DFT results

formula	symmetry	experiment	functional	cell volume per atom [Å3/atom]
hexagonal lutetium	P6₃/mmc, No. 194	volume = 29.50 Å³/atom (diffraction)	AM05	28